compound & space group & case & functional & remark & result & observed \\
\hline
Ga$_2$ScYN$_4$ & P4mm, #99 & - & DFT-LDA & doubtful & reciprocal of the direction-averaged inverse hole effective mass 0.377 m_0 & - \\
Ba$_3$Br$_5$Cl & Amm2, #38 & - & HSE & - & calculated energy gap 4.9 eV & - \\
HfTe & I41md & - & DFT-LDA & - & atomic volume 22 Å3/atom & - \\
CdCa$_2$IBr$_5$ & Cm, #8 & +1.2% axial strain in the [010] direction & rVV10 & - & calculated energy gap 2.3 eV & - \\
NbHf$_2$C$_2$N & I4mm, #107 & - & GGA-PBEsol & - & lowest q = 0 optical phonon frequency ν$_{opt}$ (minus sign if imaginary) 134.3 cm^-1; phonon-limited in-plane resistivity ρ$_{ab}$ at 300 K 18.24 μΩ-cm; e-ph resistivity at 300 K (I ∥ c) 32.27 μΩ-cm; dimensionless electron–phonon coupling λ$_{el}$-ph 0.590; electronic mean free path ℓ at 300 K 5.374 nm & - \\
Al$_4$GaSb$_5$ & R3m, #160 & - & GGA-PBEsol & - & reciprocal of the direction-averaged inverse hole effective mass 0.131 m_0; Hill-averaged shear modulus G$_H$ 29.45 GPa; modulus of elasticity (Hill average) 74.62 GPa; elastic modulus C$_{11}$ 97.80 GPa; elastic modulus C$_{12}$ 33.94 GPa & - \\
Mg$_3$CdS$_2$Te$_2$ & Pm, #6 & (001) in-plane biaxial strain of -0.75% & PET-MAD-S 1.6 (machine-learned potential) & - & energy relative to the unstrained structure 0.760 meV/atom; average of the two in-plane principal stresses (tension taken as positive) -0.601 GPa & - \\
MgCd3Te2S2 & Fmm2 & - & HSE & - & enthalpy of formation -0.8 eV per atom & - \\
AlSc$_4$CuTe$_8$ & P$\bar{4}$2m, #111 & - & HSE & - & calculated minimum direct band gap 1.872 eV & - \\
Zn$_2$As & P4/nmm, #129 & - & r²SCAN & - & calculated energy gap 0.0 eV & - \\
molybdenum mononitride & P6$_3$/mmc, #194 & (11$\bar{2}$0) in-plane biaxial strain of +2.4% & MS-PBEl & - & atomic volume 10 Å3/atom & unstrained MoN (P63mc): volume = 10.01 Å³/atom (diffraction) \\
Zn$_3$BeTe$_4$ & P$\bar{4}$3m, #215 & biaxially strained by +1.5% in the (111) plane, cell otherwise fixed & HSE & - & calculated minimum direct band gap 2.497 eV & - \\
NiZn$_5$O$_6$ & C2/m, #12 & - & r2SCAN+rVV10 & - & maximum atom-resolved spin moment 1.658 μB & - \\
LuBiO3 & R3c & - & GAM & - & calculated energy gap 3.3 eV & - \\
HgZn3Se3Te & P3m1 & - & HSE & - & calculated minimum direct band gap 1.094 eV & - \\
Cd3SnTe4 & I-42m & on the lattice of Zn3SnTe4 & DFT-LDA & without LO-TO splitting & ω$_{max}$(Γ) 204 cm^-1 & - \\
AlWO$_4$ & Cmmm, #65 & (010) in-plane biaxial strain of +1.2% & HSE & - & atomic volume 10 Å3/atom & unstrained AlWO4 (C2/m): volume = 9.78 Å³/atom (diffraction) \\
In$_6$PAs$_5$ & C222, #21 & - & r²SCAN & doubtful: the gap is so narrow that the bands may be inverted & reciprocal of the direction-averaged inverse hole effective mass 0.047 m_0 & - \\
GaIn$_3$Se$_4$ & Cmcm, #63 & - & r²SCAN & - & atomic volume 28 Å3/atom & - \\
CoAuCu & P3m1 & +2% biaxial strain in the (11-20) plane & GGA-PBEsol & - & lowest q = 0 optical phonon frequency ν$_{opt}$ (minus sign if imaginary) 69.54 cm^-1 & - \\
VMoS$_3$Se & P3m1, #156 & - & RPA@PBEsol & doubtful: it includes the strain energy of another functional's geometry & enthalpy of formation -0.9 eV per atom & - \\
GaInZnSe$_4$ & I$\bar{4}$, #82 & - & GGA-PBEsol & - & atomic volume 25 Å3/atom & - \\
LiScTe2 & R-3m & - & GGA-PBEsol & - & Debye characteristic temperature from elastic data 247.7 K & - \\
NbY$_6$S$_{12}$ & R$\bar{3}$, #148 & - & MACE-MPA-0 (machine-learned potential) & - & Hill-averaged shear modulus G$_H$ 15.96 GPa; modulus of elasticity (Hill average) 43.87 GPa; elastic modulus C$_{11}$ 80.59 GPa; elastic modulus C$_{12}$ 55.35 GPa; elastic modulus C$_{13}$ 41.24 GPa; elastic modulus C$_{33}$ 87.97 GPa & - \\